compound & space group & system & measured & method & result \\
\hline
spinel Y2CdS4 & Fd-3m & at 0.5 GPa & - & r2SCAN & static relative permittivity 12.9 \\
tetragonal Al$_3$PAs$_2$ & I$\bar{4}$m2, tetragonal & - & - & PBEsol & theoretical E$_g$^dir 1.711 eV \\
trigonal ordered SnS$_{0.5}$Se$_{1.5}$ & P3m1, trigonal & - & - & PBE+D3(BJ) & stiffness matrix element C33 30.61 GPa; stiffness matrix element C44 10.87 GPa \\
tetragonal PbCu$_2$GeS$_4$ & I$\bar{4}$, tetragonal & under biaxial strain of -1.2% in the (001) plane & unstrained PbCu2GeS4 (P31): band gap 1.55 eV (powder, diffuse reflectance) & HSE06 & theoretical bandgap 1.41 eV \\
monoclinic Si$_5$C$_3$ & Pm, monoclinic & +1% uniaxial strain parallel to [100] & - & PBEsol & theoretical bandgap 0.00 eV \\
hexagonal ordered W$_{0.75}$Mo$_{0.25}$Te$_2$ & P$\bar{6}$m2, hexagonal & under biaxial strain of -3% in the (0001) plane & - & rev-vdW-DF2 & unit-cell parameter a 3.429 Å; cell parameter along the c axis 28.64 Å; theoretical density 9.499 g/cm³; average nearest-neighbor distance 2.719 Å; minimum distance from Te to its nearest neighbors 2.714 Å; maximum first-shell Te–neighbour separation r$_{max}$ 2.721 Å \\
Pb2AlNbO6 & P4/mmm & +1.5% biaxial strain in the (001) plane & - & PET-OMAD-S+D3(BJ) (machine-learned potential) & E$_{strain}$ 5.801 meV/atom; average of the two in-plane principal stresses (tension taken as positive) 5.042 GPa \\
SrMg2N2 & P4mm & -1.5% uniaxial strain along [100] & - & AM05 & effective mass of electrons 0.22 mₑ \\
tetragonal ordered W$_{0.5}$Mo$_{0.5}$S$_3$ & P4mm, tetragonal & - & - & PBEsol & V/N 28.9 Å^3/atom \\
orthorhombic MoFeAs$_2$ & Pmn2$_1$, orthorhombic & under biaxial strain of -1.5% in the (100) plane & - & PBE & electronic density of states near the Fermi level (within about 0.2 eV) 0.551 states/eV per atom; spin polarization near the Fermi level -61.48 %; largest single-site spin moment (m$_{max}$) 1.906 μB; E$_{strain}$ 5.520 meV/atom; average of the two in-plane principal stresses (tension taken as positive) -3.937 GPa \\
CdZn7Te8 & R3m & +2% biaxial strain in the (0001) plane, other dimensions held & - & PBE & theoretical bandgap 0.72 eV \\
hexagonal CdS & P6$_3$mc, hexagonal & -0.75% uniaxial strain parallel to [0001] & unstrained CdS (wurtzite, zincblende): density 4.82 g/cm³ (300 K) & PBEsol & unit-cell parameter a 4.124 Å; cell parameter along the c axis 26.65 Å; theoretical density 4.888 g/cm³; average nearest-neighbor distance 2.516 Å; minimum distance from S to its nearest neighbors 2.516 Å; maximum first-shell S–neighbour separation r$_{max}$ 2.518 Å \\
CsCl-type RbBr & - & - & RbBr (Fm-3m): static permittivity 4.83 (300 K) & PBEsol & static relative permittivity 7.9 \\
LiSbTi2S6 & R3 & +0.75% uniaxial strain along [0001] & - & PBE & effective mass of electrons 1.03 mₑ \\
alpha-quartz SiO2 & P3221 & +2% biaxial strain in the (0001) plane, other dimensions held & unstrained SiO2 (quartz, P3121): static permittivity 4.68 (single crystal) & PBEsol & static relative permittivity 4.6 \\
trigonal CdSiMoO$_6$ & P312, trigonal & +1.2% uniaxial strain parallel to [1$\bar{1}$00] & - & BLYP & V/N 12.1 Å^3/atom \\